DFT results

r2SCAN+rVV10 run on Sc4GaS6 in Cmcm finished: magnetic moment = 0.00 μB/atom
r2SCAN+rVV10 run on In2S3TeZn in Pm finished: magnetic moment = 0.00 μB/atom
DFT-r2SCAN run on Ni7Zr2 in C2/m, (13-1) surface, spin polarization neglected finished: work function φ = 4.12 eV
r2SCAN+rVV10 run on Bi3OSe3 in P63/m, neutral Bi vacancy, Bi-rich finished: formation enthalpy = -0.36 eV
HSE06 (on a learned potential's structures, which DFT didn't relax again where its forces were small, with any size correction from that potential's own relaxations, and in HSE06's lattice) run on GeO4Ti in Cmmm finished: O vacancy migration barrier along the lowest-energy path (HSE06) = 1.34 eV
the study of a defect (r2SCAN, against HSE06's band edges, with one trapped carrier's self-interaction removed) run on wolframite-type gallium orthotantalate in P2/c, Al interstitial finished: defect formation enthalpy at mid-gap E_F under the growth conditions most favourable to the defect = -0.89 eV, energy to form the interstitial from its elemental reservoir at a mid-gap Fermi level = -4.01 eV
DFT-r2SCAN run on Mn13Fe3 in Amm2 finished: ρ_calc = 6.79 g/cc, E_compound − E_competing phases = 45 meV atom⁻¹, E_coh = 3.45 eV per atom, N(E_F) = 0.65 per eV per atom
DFT-HSE06 run on orthorhombic LaScO3 in Pnma finished: electronic dielectric constant = 4.30, frequency of the lowest Γ-point optical mode = 93 cm-1, highest phonon frequency at Γ with the non-analytical term correction = 673 cm-1
DFT-r2SCAN run on Ge16Ni47P in I4/mmm finished: ρ_calc = 9.27 g/cc, E_compound − E_competing phases = 33 meV atom⁻¹, E_coh = 4.67 eV per atom, N(E_F) = 0.34 per eV per atom
DFT-r2SCAN run on ScO in Fm-3m, (100) surface (remark: on (100), next to Sc) finished: E_ads(dissociated H2, adjacent fragments, r2SCAN) = -1.62 eV
DFT-r2SCAN run on Be2Nb5Sb in I4/mcm, (001) surface (remark: on the Nb side of (001), next to Nb) finished: E_a(H2O* dissociation, r2SCAN) = 0.16 eV, E_ads(dissociated H2O, adjacent fragments, r2SCAN) = -3.41 eV, energy of the H2O dissociation transition state with the r2SCAN functional = -0.781 eV
DFT-r2SCAN run on Bi3GaO6 in Cmc2_1 finished: E_form = -1.43 eV per atom
RPBE run on CuNiSe2 in P-1, (010) surface, spin polarization neglected finished: work function φ = 5.25 eV
DFT-HSE06 run on Q-phase sodium metaniobate finished: calculated minimum vertical gap between the valence and conduction bands = 3.84 eV, calculated band gap with SOC = 3.84 eV; vs measured: optical gap 3.52 eV (orthorhombic, powder, diffuse reflectance Tauc plot), optical gap 3.52 eV (at an unstated temperature, from a diffuse-reflectance Tauc plot, on a powder)
the study of a defect (r2SCAN+rVV10, against HSE06's band edges) run on Ge4S3Se in P-1, Ag-on-Ge substitution finished: defect formation enthalpy at mid-gap E_F under the growth conditions most favourable to the defect = 0.14 eV
DFT-r2SCAN run on AlNZr3 in Cmcm finished: surface energy of the most stable facet and termination in the N-rich limit = 1.81 J/m², electron work function for the energetically most favorable surface orientation and termination in the nitrogen-rich limit = 3.73 eV
r2SCAN+rVV10 run on Ba2MgB6O12 in R-3 finished: modulus of rigidity = 37 GPa, Young's modulus E = 95 GPa
the study of doping limits (r2SCAN, against HSE06's band edges) run on O9PrTa3 in P2_1/m finished: p-type pinning level E_pin − E_VBM = 1.05 eV, n-type doping limit below the conduction band minimum = -0.27 eV
DFT-r2SCAN run on potassium tetraperoxotantalate(V) in I-42m finished: ρ_calc = 3.93 g/cc, E_compound − E_competing phases = 123 meV atom⁻¹, E_coh = 4.34 eV per atom
r2SCAN+rVV10 run on β-calcium orthosilicate finished: bulk modulus = 114 GPa; vs measured: bulk modulus 103 GPa (powder)
DFT-r2SCAN run on TlBa2SbO6 in Fm-3m finished: magnetic moment = 0.00 μB/atom
DFT-r2SCAN run on ScTi2PtN in Cmcm finished: V/N = 14.6 A^3/atom
DFT-r2SCAN run on Al3Hf5 in P6_3/mcm finished: ρ_calc = 10.04 g/cc, E_compound − E_competing phases = 49 meV atom⁻¹, E_coh = 5.66 eV per atom, N(E_F) = 0.80 per eV per atom
DFT-HSE06 run on AuBi3O6 in P2/m finished: calculated minimum vertical gap between the valence and conduction bands = 2.42 eV